Computed values

According to GGA-PBE, Ga2Al2SiO8 (C2/m) (-0.8% biaxial strain in the (001) plane) has a lattice constant a of 12.04 Å, a lattice constant b of 2.896 Å, a lattice constant c of 9.290 Å, a density of 4.420 g/cm³, a mean distance to the nearest neighbour of 1.829 Å and a shortest distance from Al to its first shell of neighbours of 1.867 Å.
According to CHGNet 0.3.0 (machine-learned potential), TiWC2 (R-3m) has a volume of 10 Å³/atom.
According to PBEsol0, 3C-carborundum (+1.5% biaxial strain in the (110) plane) has a calculated smallest direct gap of 6.217 eV. Experiment gives unstrained SiC (cubic, F-43m) a smallest direct gap of 6.0 eV (300 K).
At the GGA-PBE level, trigonal Zn₂SSe (P3m1) (-1.5% biaxial strain in the (0001) plane) shows an energy relative to the unstrained cell of 4.407 meV/atom and a mean in-plane stress, positive in tension of -2.037 GPa.
At the PET-OMAD-S (machine-learned potential) level, HfVWC2 (R3m) shows a shear modulus (Hill average) of 123.2 GPa, a Young's modulus (Hill average) of 314.4 GPa, an elastic constant C11 of 422.4 GPa, an elastic constant C12 of 114.8 GPa, an elastic constant C13 of 153.7 GPa and an elastic constant C33 of 421.0 GPa.
At the GGA-PBEsol level, D019 V₃Sn shows a volume of 15 Å³/atom. Experiment gives it a volume of 15.99 Å³/atom (diffraction).
At the GGA-PBE level, hexagonal VSeTe (P6̄m2) shows a net magnetic moment of 0.3 μB/atom.
According to PET-OMAD-S (machine-learned potential), trigonal YScAlN₃ (P3m1) has an elastic constant C44 of 115.5 GPa, a Poisson's ratio (Hill average) of 0.252, a longitudinal speed of sound in a polycrystal of 8.380 km/s, a transverse speed of sound in a polycrystal of 4.826 km/s and an elastic Debye temperature of 712.9 K.
According to PBE+D3, In2SeS (R3m) has a mean electron effective mass of 0.10 m_e.
At the GGA-PBE level, Ca2AuAs (Fm-3m) (+3% biaxial strain in the (110) plane) shows a lowest optical phonon at the zone centre (negative if imaginary) of 44.57 cm⁻¹.
At the optB88-vdW level, hexagonal NbPI (P6̄m2) shows a density of states within about 0.2 eV of the Fermi level of 0.979 states/eV per atom.
At the DFT-LDA level, 1T-HfSe2 (P-3m1) (+1% biaxial strain in the (0001) plane) shows an energy relative to the unstrained cell of 1.821 meV/atom and a mean in-plane stress, positive in tension of 1.423 GPa.
At the GGA-PBE level, monoclinic CsRbLi₄Cl₆ (C2/m) (-0.5% biaxial strain in the (001) plane) shows a longest distance from Rb to its first shell of neighbours of 4.414 Å and a strain normal to the (001) plane of 0.225 %.
According to PET-MAD-S 1.6 (machine-learned potential), CuAu-I ordered InGaAs2 (P-4m2) (+1.5% uniaxial strain along [110]) has a lowest optical phonon at the zone centre (negative if imaginary) of 66.94 cm⁻¹.
According to GGA-PBEsol, ScGe2TaO6 (Pmm2) has a mean electron effective mass of 0.45 m_e.
According to PBE+D3(BJ), hcp elemental cadmium has a density of states within about 0.2 eV of the Fermi level of 0.298 states/eV per atom and a mean Fermi velocity of 11.66 10⁵ m/s.